First-principles data

AgFeMnO4 (Imma) by PBE (remark: not the ground state) => density 5.750 g/cm³, nearest-neighbor distance averaged over all atoms 1.990 angstrom, lattice parameter along the a axis 5.942 angstrom, length of lattice vector b 6.093 angstrom, c lattice constant 9.018 angstrom, avg. NN distance at the Ag site (4 neighbors) 2.198 angstrom
AgZn (P4/mmm), started as Cmmm by MACE-MPA-0 (machine-learned potential) (remark: doubtful) => ΔEf -0.05 eV atom⁻¹ [experiment: AgZn (phase not stated): formation enthalpy = -14.2 kJ/mol (298 K)]
Pb2TiNbO6 (P4/mmm) by LDA => ΔEf -2.68 eV atom⁻¹
ZrSiO4 (P321) by PBEsol => ΔEf -3.00 eV atom⁻¹ [experiment: ZrSiO4 (zircon, I41/amd): formation enthalpy = -3.5092 eV/atom (298 K)]
β-Nb2N, (0001) in-plane biaxial strain of -3.6% by LDA => energy relative to the unstrained structure 53.81 meV/atom, ⟨σ∥⟩ (tension positive) -18.97 GPa
MoSeTe (P6_3mc) by rev-vdW-DF2 => hole effective mass mh* harmonically averaged over directions 1.159 m0, modulus of rigidity (Hill average) 33.69 GPa, Hill-averaged Young's modulus 81.22 GPa, second-order elastic constant C11 149.8 GPa, second-order elastic constant C12 35.51 GPa
Hf2ZrTaSe8 (P2/m), -0.5% [010] uniaxial strain by r2SCAN+D3(BJ) => lattice parameter along the a axis 6.396 angstrom, length of lattice vector b 3.660 angstrom, c lattice constant 12.41 angstrom, density 7.208 g/cm³, nearest-neighbor distance averaged over all atoms 2.636 angstrom, shortest center-to-vertex distance in the Ta coordination polyhedron 2.611 angstrom
Ga5AlAsSb5 (Pmm2) by PET-OMat-S (machine-learned potential) => ΔEf -0.17 eV atom⁻¹
NbHf3O8 (P2/m), +3% [010] uniaxial strain by rSCAN (remark: doubtful) => mean density of states in a window of roughly ±0.4 eV centred on EF 0.272 states/eV per atom
LiAlPtSn (F-43m) by LDA => min. optical phonon freq. at Γ (imag. as negative) 124.7 cm-1
Sn3Se2Te (P-3m1), -1.5% biaxial strain in the (0001) plane by PBE => min. optical phonon freq. at Γ (imag. as negative) -46.20 cm-1
VAl5 (R-3c), -1% biaxial strain in the (0001) plane by PBE => atomic volume 15.1 Å³ per atom
kesterite-type Cu2ZnSnS4, (001) in-plane biaxial strain of +2% by CHGNet 0.3.0 (machine-learned potential) => energy relative to the unstrained structure 2.137 meV/atom, ⟨σ∥⟩ (tension positive) 0.741 GPa
SrZn2Ge2 (I4/mmm) by SevenNet-l3i5 (machine-learned potential) => ΔEf -0.37 eV atom⁻¹
SnAsGe2 (Pmm2), P = 8 GPa by PBEsol => longest Ge–X distance (X = first-shell neighbor) 2.799 angstrom, ΔV/V0 -8.438 %
ordered GaP0.5Sb0.5 (P-4m2) by PBEsol => density 5.037 g/cm³, nearest-neighbor distance averaged over all atoms 2.459 angstrom, lattice parameter along the a axis 4.076 angstrom, c lattice constant 5.797 angstrom, avg. NN distance at the P site (4 neighbors) 2.414 angstrom
WO3 (Pm-3m) by LDA => lattice parameter along the a axis 3.786 angstrom, density 7.093 g/cm³, nearest-neighbor distance averaged over all atoms 1.893 angstrom, shortest center-to-vertex distance in the W coordination polyhedron 1.893 angstrom, longest W–X distance (X = first-shell neighbor) 1.893 angstrom [experiment: a = 3.772 Å (powder); WO3 (P21/c): density = 7.16 g/cm³ (crystalline, approximate)]
TaWCN (Pmm2), +1.5% [001] uniaxial strain by rev-vdW-DF2 => atomic volume 10.7 Å³ per atom
ZrSiC2 (P3m1), ordering with P3m1 symmetry, 38% of pairs unlike by PBE => hole effective mass mh* harmonically averaged over directions 1.950 m0, energy per atom referenced to the P63mc atomic arrangement -30.19 meV/atom
cubic BAs by GFN1-xTB (tight binding) => isotropic Poisson ratio (VRH) 0.179, calculated Vickers hardness (empirical relation) 19.48 GPa, longitudinal sound speed in the polycrystalline material 7.779 km/s, isotropic aggregate VS 4.865 km/s, Debye temperature from elastic wave velocities 677.6 K [experiment: Poisson's ratio = 0.22 (cubic), microindentation hardness = 19 GPa (sphalerite, approximate value), Debye temperature = 668 K (single crystal, calorimetric, low-temperature heat capacity)]
ordered Hg0.5Cd0.5Se0.5Te0.5 (R3m) by RPBE => atomic volume 34.8 Å³ per atom
AlB3N4 (Pm), +1% [100] uniaxial strain by GLLB-SC (remark: doubtful) => hole effective mass mh* harmonically averaged over directions 0.986 m0
PtCo2Ni (P3m1), -0.8% [1-100] uniaxial strain by PW91 => atomic volume 12.4 Å³ per atom
tetragonal LiInO2, P = 5 GPa by PBEsol => ΔV/V0 -4.785 %